First-principles data

DFT-r2SCAN run on Y4PtTe3 in Pm-3m finished: volume = 28.1 Å³ per atom
DFT-r2SCAN run on Ti4CO2N in R-3m, #166 finished: formation energy = -2.15 eV per atom
DFT-r2SCAN run on Pt3AuB in P-62m, #189 finished: formation energy = -0.16 eV per atom
DFT-r2SCAN run on Nb3GeC in Cmcm, (130) surface finished: work function = 4.27 eV
optB86b-vdW run on La2IrAs in Fm-3m, #225 finished: volume = 24.2 Å³ per atom
r2SCAN+rVV10 run on BiO2 in C2/c, #15 finished: calculated band gap = 1.63 eV; vs expt.: optical gap 2.0 eV (at an unstated temperature)
DFT-r2SCAN run on RuH3 in Pm-3m, #221 finished: density = 7.85 g/cm³, energy above competing phases = 305 meV/atom, cohesive energy = 3.02 eV/atom, states at Fermi level = 0.34 per eV per atom
r2SCAN+rVV10 run on Lu5PtTe4 in R-3m, #166 finished: density = 9.89 g/cm³, energy above competing phases = 93 meV/atom, cohesive energy = 5.23 eV/atom, states at Fermi level = 0.42 per eV per atom
evGW0 run on B4 MgSe finished: calculated band gap = 4.82 eV; vs expt.: MgSe (zinc blende, F-43m): band gap 4.05 eV (300 K)
phonons alone in PBEsol, at 300 K run on Re2Be in P63/mmc, #194 finished: mean free path of electrons at 300 K = 7.7 nm
DFT-r2SCAN run on AgC4N3 in Ima2, #46 finished: formation energy = 0.50 eV per atom
DFT-HSE06 run on SiPBr in Pmn21, #31 finished: calculated least direct gap = 2.79 eV
DD-RSH-CAM with spin-orbit coupling run on Cd7In2Te10 in C2 finished: calculated band gap = 1.61 eV
r2SCAN with spin-orbit coupling run on hexagonal ZnTe in P63mc, #186 finished: split-off energy of the valence edge in r2SCAN = 0.885 eV, spin splitting at the valence edge in r2SCAN = 0.000 meV, Rashba coefficient of the valence edge in r2SCAN = 0.00 eV Å, spin splitting at the conduction edge in r2SCAN = 6 meV, Rashba coefficient of the conduction edge in r2SCAN = 0.39 eV Å
DFT-r2SCAN run on MgHf3N4 in Pm-3m, #221 finished: magnetic moment = 0.00 μB per atom
r2SCAN+U run on Cs3CoF6 in Fm-3m, #225 finished: formation energy = -2.72 eV per atom
DFT-r2SCAN run on BePdS2 in P42/mmc finished: electron effective mass = 0.28 electron masses
DFT-r2SCAN run on InSn3Ge4 in P-43m, #215 finished: magnetic moment = 0.00 μB per atom
DFT-r2SCAN run on PbSnI4 in C2/m finished: density-of-states mass of the electrons = 0.43 mₑ, electron mass in the lightest direction = 0.27 mₑ, electron mass in the heaviest direction = 1.29 mₑ, electrons' distance to the next band at their edge = 0.56 eV, density-of-states mass of the holes = 1.20 mₑ, hole mass in the lightest direction = 0.74 mₑ
DFT-HSE06 run on Li14Cd4O9 in C2/m, #12 finished: calculated least direct gap = 0.61 eV, density = 3.93 g/cm³, energy above competing phases = 41 meV/atom
DFT-r2SCAN run on Sc2SnTe in P-6m2, #187 finished: magnetic moment = 0.00 μB per atom
a learned potential, which relaxed it where DFT didn't run on HfNb2B2 in Amm2, #38 finished: volume, as a learned potential alone relaxes it = 13.30 Å³ per atom, formation energy, as a learned potential alone relaxes it = -0.601 eV per atom, energy above rivals, as a learned potential alone relaxes it = 80 meV per atom
anisotropic Eliashberg theory in r2SCAN run on ScGe2 in Cmcm finished: superconducting temperature by anisotropic Eliashberg theory in r2SCAN = 1.3 K; vs expt.: superconducting temperature 1.3 K
r2SCAN+rVV10 run on Y2Br3 in C2/m, #12 finished: formation energy = -1.76 eV per atom
DFT-PBE run on Rb2GeAs2 in Ibam, #72 finished: density = 3.74 g/cm³, energy above competing phases = -49 meV/atom, cohesive energy = 2.64 eV/atom
r2SCAN with independent particles and HSE06's gap, where absorption reaches 1 per μm run on LiSr4B3N6 in Im-3m, #229 (remark: by direct transitions alone, 1.31 eV above the indirect gap) finished: photon energy at which absorption reaches 1 per μm = 4.52 eV
DFT-r2SCAN run on Rh2FeGe in I4/mmm, #139 finished: magnetic moment = 1.03 μB per atom; vs expt.: Rh2FeGe (L21 type, tetragonally distorted, I4/mmm): saturation moment per atom 0.547 μB (77 K, in 3 kOe field, may be unsaturated)
r2SCAN+rVV10 run on RbICl2 in Pa-3 finished: mean mass of the heavier carrier = 4.78 mₑ, ratio of the heavier carrier's mean mass to the lighter one's = 1.20
r2SCAN+rVV10 run on Ca2PtZnGe2 in P-6m2, #187 finished: spin polarisation of the current, negative for the minority spin = -2 %, root-mean-square Fermi velocity = 4.76 10⁵ m/s, lowest plasma frequency of any direction = 2.38 eV, resistivity times mean free path = 15.6 10⁻¹⁶ Ω m², resistivity times mean free path, along the best axis = 12.7 10⁻¹⁶ Ω m², resistivity times mean free path, along the worst axis = 28.3 10⁻¹⁶ Ω m²
DFT-r2SCAN run on Ti3O2F in P4/mmm, #123 finished: magnetic moment = 0.00 μB per atom
r2SCAN+D4 run on BiBr3 in P21/c finished: static dielectric constant = 18.5
DFT-r2SCAN run on CaSiN2 in Pbca, #61 finished: electronic permittivity = 4.63, lowest optical vibration = 56 cm⁻¹, highest vibration at Γ, with the longitudinal shift = 1033 cm⁻¹, polar coupling factor 1/ε∞ − 1/ε0 = 0.149